Simulation summary

crystal; space group; system; lab value; theory; remark; theoretical smallest direct gap [eV]
Ga2AlB2As5; Cm; -; -; r²SCAN+SOC; -; 0.748
TiBaO3; No. 15; (001) slab, 8.9 Å thick; bulk TiBaO3 (tetragonal, P4mm): smallest direct gap 3.13 eV (single crystal, 298 K, from k^2 extrapolation, optical absorption edge); r²SCAN; -; 4.224
BaTeSe2; No. 15; -; -; r²SCAN; -; 0.973
CuLaSrTe3; No. 11; (010) slab, 6.6 Å thick; -; HSE06; -; 1.587
Tl4ZrTe4; C2/m; (110) surface, 16.2 Å film; -; HISS+SOC; -; 1.318
CoBiO3; No. 62; -; -; HSE06; -; 1.872
Pb3MgS4; No. 166; -; -; HSE06; -; 1.221
B5P2AsSb2; No. 160; (11-20) slab, 6.9 Å thick; -; BLYP+D3(BJ); -; 0.742
ZnO; No. 61; -; ZnO (wurtzite, P63mc): band gap 3.2 eV; HSEsol; -; 2.424
Tl5Br4I; I4/mmm; -; -; GGA-PBEsol; -; 1.477
ZnTlCl3; No. 12; -; -; HSE12; -; 5.588
Zn3CdTe4; No. 8; (010) slab, 4.4 Å thick; -; HSE06; -; 3.079
CdHg2S3; Imm2; (100) surface, 8.3 Å film; -; HSE06; -; 1.829
SnGe; No. 194; (0001) slab, 14.1 Å thick hydrogen-passivated film; -; HSE06; -; 0.413
BaNiO2; Cmcm; (100) surface, 11.3 Å film; -; GGA-PBEsol; doubtful: the gap is so narrow that the bands may be crossed or inverted; 0.131
trirutile Ta2ZnO6; -; (100) slab, 4.7 Å thick; bulk Ta2ZnO6 (Pbcn): band gap 4.36 eV; GW (G0W0 from r²SCAN); -; 6.569
PbSrSe2; No. 123; (110) slab, 15.4 Å thick; -; GGA-PBEsol; -; 0.885
TiHf2Mg3N6; No. 12; (100) slab, 6.6 Å thick; -; HSEsol; -; 1.846
Al3As2Sb; P63mc; (10-10) surface, 3.6 Å film; -; LDA; -; 1.783
SnPbSTe; No. 11; (010) slab, 6.5 Å thick; -; GGA-PBEsol; -; 0.541
Sc2S3; P-3m1; sheet, 3 layers; bulk Sc2S3 (Fddd): band gap 2.53 eV (powder, diffuse reflection spectroscopy); evGW0@r²SCAN; -; 4.355
AlGaInP3; No. 9; -; -; r²SCAN; -; 2.212
K2CdSnS4; I-42m; (001) surface, 10.1 Å film; -; GGA-PBEsol; -; 0.315
KNa2Sb; Fm-3m; (110) surface, 10.9 Å film; bulk KNa2Sb (Fm-3m): band gap 1.0 eV; HSE06; -; 0.994
ZnBaOS; No. 156; (11-20) slab, 4.0 Å thick; -; r²SCAN; -; 3.017
4H-CdBr2; -; -; CdBr2 (R-3m): band gap 4.47 eV; vdW-DF-cx; -; 2.817
BaH4O2Br2; C2/c; (001) surface, 7.6 Å film; -; r²SCAN+D3(BJ)-ATM; -; 5.191
CdCu2GeS3Te; No. 8; (010) slab, 15.8 Å thick; -; HISS+SOC; -; 2.303
KBr3; No. 2; (001) slab, 7.0 Å thick; -; N12-SX; -; 3.344
MgSrGe; No. 62; (001) slab, 12.7 Å thick; -; HISS; -; 0.346
CoIrSrO6; No. 149; (11-20) slab, 5.1 Å thick; -; r²SCAN; doubtful; 0.635
CBiO3; No. 166; 2D sheet, layer number N = 1; -; HSE06+D3; -; 3.361